Formula & Symmetry & Case & experiment & Method & Remark & Result \\
\hline
BaScLiTe3 & P21/m & - & - & DFT (LDA) & doubtful: it includes the strain energy of another functional's geometry & ΔH_f -1.38 eV/atom \\
Au2Cu7Sn3 & P3m1 & on the lattice of Ni2Cu7Sn3 & - & DFT-r2SCAN & - & D(E) averaged from about 0.4 eV below to about 0.4 eV above E_F 0.193 states/eV per atom \\
Ni8Zn & I4/mmm & +1% uniaxial strain along [110] & - & DFT-HSE06 & - & calculated band gap E_g 0.00 eV \\
anti-CdCl2-type Cs2O & - & - & smallest direct gap 2.2 eV (powder, 4.2 K, optical absorption) & GW (G₀W₀@PBE) & - & calculated minimum direct band gap 2.171 eV \\
C10H8Br2F2Sb2Pt & P-1 & +2% biaxial strain in the (100) plane & - & r2SCAN+D3(BJ) & - & energy difference ΔE with respect to the unstrained lattice 0.841 meV per atom; mean in-plane stress (negative in compression) 0.444 GPa \\
LaF2I & R-3m & -3% biaxial strain in the (0001) plane & - & rev-vdW-DF2 & - & V/N 21.3 Å^3/atom \\
In4AlAs5 & Cm & -1.5% biaxial strain in the (100) plane & - & MACE-MPA-0 (machine-learned potential) & - & V/N 27.8 Å^3/atom \\
Nd2InNO3 & I4mm & - & - & DFT-HSE06 & - & maximum local spin moment 2.844 μB \\
CaMg3Ti4N8 & P1 & - & - & BLYP & - & calculated band gap E_g 2.50 eV \\
C5FeO5 & C2/c & at 2 GPa & - & LDA+U & - & electron band mass 3.38 m_e \\
21R-SiC & - & +2.25% shear strain between [1-100] and [0001] & unstrained SiC (α, P63mc): electron mass 0.6 m_e (averaged effective mass) & DFT-r2SCAN & - & electron band mass 0.46 m_e \\
KRuAlH6 & P312 & - & - & PBEsol+DMFT & - & largest long-lived d-shell local moment in the paramagnetic state 0.000 μB; instantaneous d-shell moment (maximum over sites) 1.220 μB \\
CrPd6In & P4/mmm & - & - & DFT-r2SCAN & - & D(E) averaged from about 0.4 eV below to about 0.4 eV above E_F 0.816 states/eV per atom; maximum local spin moment 3.385 μB \\
VCoGe & P4/nmm & - & - & DFT-r2SCAN & - & V/N 14.3 Å^3/atom \\
Pb7S6Se & R-3 & - & - & DFT-HSE06 & - & calculated band gap E_g 0.90 eV \\
InAlTe2 & I4/mcm & - & - & DFT-r2SCAN & doubtful: this method may have relaxed the cell to another structure than the given one & directionally averaged hole effective mass (harmonic mean) 0.354 m_e \\